First-principles data

tetragonal MoRu3Si2 (space group P4/mmm, No. 123), Mn_{Ru} (13-fold site), 1 in 12 by r2SCAN -> N(E) within ~0.4 eV of EF 0.458 states/eV per atom
tetragonal Ag2Ba2F2SeTe (space group P4mm, No. 99), neutral H_{i}, 32-atom cell by PBEsol -> M_tot per cell 0.926 Bohr magnetons, largest local spin magnetic moment μ_spin 0.183 Bohr magnetons
SnGe4 (space group I41/a), (100) surface, 9.2 Å film, hydrogen-capped by LDA -> electron affinity 3.10 eV
orthorhombic SrSnO3 (strontium stannate) (space group Imma, No. 74), Si_{Sn}, 12.5% Si by B3LYP+SOC -> calculated largest Eg near the Fermi energy 3.283 eV, calculated gap between the highest occupied and lowest unoccupied levels 3.283 eV [measured: undoped SrSnO3 (Pnma): band gap = 4.1 eV]